Compound, Symmetry, Method, Remark, Theoretical band gap E_g [eV], measured
Cs2ZnCl4, P21/m, DFT-HSE06, -, 6.03, -
pseudobrookite Ga2TiO5, -, DFT-r2SCAN, -, 3.39, -
Ba2SmSbO6, Fm-3m, DFT-HSE06, 4f levels left out, 5.93, -
In2GaAs3, I-4m2, HSE06+D3, -, 0.76, -
pyrochlore PbSnO3, -, DFT-r2SCAN, -, 0.00, "band gap = 2.8 eV (powder, UV-vis diffuse reflectance)"
CaAl2ThO6, P21/m, DFT-r2SCAN, -, 5.05, -
Ni2GaSb2, P-3m1, DFT-r2SCAN, -, 0.00, -
LiBiMgCl6, P312, r²SCAN+rVV10, -, 4.05, -
CaMgSn2O6, R3, DD-r²SCANH with spin-orbit coupling, -, 5.29, -
Pb2ZnWO6, Fm-3m, DFT-r2SCAN, -, 3.02, -
CsAu3S2, P-3m1, DFT-HSE06, -, 2.62, -
TlOBr, Pmmn, HSE06+D3, -, 1.70, -